DFT results

rev-vdW-DF2 run on Zn2Ga2S2Se3 (P-3m1) finished: mean atomic volume = 21.5 A^3/atom
r2SCAN meta-GGA run on Ga5NiLu (P4/mmm, tetragonal), (001) biaxial strain, ε = +1.5% finished: mean atomic volume = 16.9 A^3/atom
r2SCAN+D3(BJ) run on TaSnVS6 (Cm, monoclinic) finished: mean atomic volume = 20.6 A^3/atom
r2SCAN meta-GGA run on SnW4V4 (Imm2, orthorhombic) finished: mean atomic volume = 15.3 A^3/atom
PET-OMat-S (machine-learned potential) run on IrMoTaV (F-43m, cubic) finished: mean atomic volume = 15.4 A^3/atom
DFT (PBEsol) run on La2NiO4 (Cmce), at 5 GPa finished: mean atomic volume = 12.5 A^3/atom; vs measured: La2NiO4 (Cmce) at ambient pressure: volume = 13.39 Å³/atom (diffraction)
DFT (PBEsol) run on NaCl-type gallium nitride finished: mean atomic volume = 9.4 A^3/atom; vs measured: GaN (P63mc): volume = 11.52 Å³/atom (diffraction)
HSE06 hybrid DFT run on Sr3V2O8 (R-3m) finished: mean atomic volume = 14.2 A^3/atom; vs measured: volume = 14.10 Å³/atom (diffraction)
GFN1-xTB (tight binding) run on 1T-niobium diselenide (P-3m1, trigonal), +2.4% [11-20] uniaxial strain finished: mean atomic volume = 17.5 A^3/atom; vs measured: unstrained NbSe2 (P-6m2): volume = 21.56 Å³/atom (diffraction)
DFT (PBEsol) run on Cu2Fe2TeO6 (C2/m) finished: mean atomic volume = 11.5 A^3/atom
EAM (force field) run on Ti5MoCu2 (I4/mmm) finished: mean atomic volume = 16.1 A^3/atom
DFT (PBEsol) run on Mg2LaAs2 (P-3m1), +3% biaxial strain in the (0001) plane finished: mean atomic volume = 24.4 A^3/atom
OFR2 run on AuPd3 (Cmmm), at 6 GPa finished: mean atomic volume = 14.8 A^3/atom
vdW-DF-C09 run on PtRh2Mo (Pmm2, orthorhombic), +1.5% [010] uniaxial strain finished: mean atomic volume = 14.4 A^3/atom
r2SCAN meta-GGA run on Na2MgBr2Cl2 (I4/mmm) finished: mean atomic volume = 26.0 A^3/atom
HSE03 run on NbTi2SiGe5 (C2, monoclinic), external pressure of 4 GPa finished: mean atomic volume = 15.1 A^3/atom
MACE-MPA-0 (machine-learned potential) run on Sc2AsTe (P6_3/mmc, hexagonal) finished: mean atomic volume = 22.9 A^3/atom
DFT (PBEsol) run on fcc iron (Fm-3m, cubic) finished: mean atomic volume = 10.1 A^3/atom; vs measured: volume = 11.89 Å³/atom (diffraction)
SevenNet-0 (machine-learned potential) run on La4CoPdN4 (Cmmm) finished: mean atomic volume = 17.9 A^3/atom
DFT-LDA run on PbP (P-3m1, trigonal) finished: mean atomic volume = 22.7 A^3/atom
DFT (PBEsol) run on LaCeCu2Si2 (P-3m1) finished: mean atomic volume = 19.8 A^3/atom
r2SCAN meta-GGA run on AlPtMo (Cmmm, orthorhombic) finished: mean atomic volume = 15.2 A^3/atom
PET-OMat-S (machine-learned potential) run on MnSc2S (Cmcm, orthorhombic) (remark: doubtful: it relaxed to a cell whose proportions differ from the given one's by over 8%) finished: mean atomic volume = 17.9 A^3/atom
r2SCAN meta-GGA run on ordered Sc2Ni3Sn0.5Ge1.5 (Pm, monoclinic), external pressure of 3 GPa finished: mean atomic volume = 14.9 A^3/atom